Simulation summary

According to r2SCAN, monoclinic In2Te (space group C2/m, #12) (remark: doubtful) has a volume of 30.8 Å³/atom.

According to LDA, triclinic GaAgCl3Br (space group P1, #1) (+2% [100] uniaxial strain) (remark: doubtful: it relaxed to a cell whose proportions differ from the given one's by over 8%) has a volume of 25.7 Å³/atom.

According to HISS, orthorhombic GaAl3PAsSb2 (space group Amm2, #38) has a volume of 24.9 Å³/atom.

Experimentally, unstrained NbCr2 (Fd-3m) has a volume of 14.13 Å³/atom (diffraction). According to r2SCAN, C15 NbCr2 (space group Fd-3m) (+1.6% uniaxial strain along [001]) has a volume of 13.8 Å³/atom.

According to mBEEF, cubic CdPb2TeO6 (space group Fm-3m, #225) has a volume of 14.3 Å³/atom.

At the PET-OMat-S (machine-learned potential) level, hexagonal Ga3NiPt2Zr3 (space group P-62m, #189) shows a volume of 17.2 Å³/atom.

At the r2SCAN level, tetragonal Sr2NaSbO (space group P4/mmm, #123) shows a volume of 24.7 Å³/atom.

At the r2SCAN level, orthorhombic Cu3TaTi2 (space group Pmmm, #47) shows a volume of 14.2 Å³/atom.

In the lab, unstrained Pd (Fm-3m) shows a volume of 14.75 Å³/atom (diffraction). At the MACE-MPA-0 (machine-learned potential) level, dhcp Pd (space group P63/mmc) (-0.8% uniaxial strain along [11-20]) shows a volume of 15.5 Å³/atom.

At the PET-OMat-S (machine-learned potential) level, tetragonal Sn2Pb3SeTe4 (space group I4mm, #107) (pressurized to 1.5 GPa) shows a volume of 32.3 Å³/atom.

At the PBEsol level, orthorhombic Mo2NbTaP4 (space group Amm2, #38) shows a volume of 14.8 Å³/atom.

According to HSE06, tetragonal Al4AsO3 (space group I4/mmm, #139) has a volume of 13.4 Å³/atom.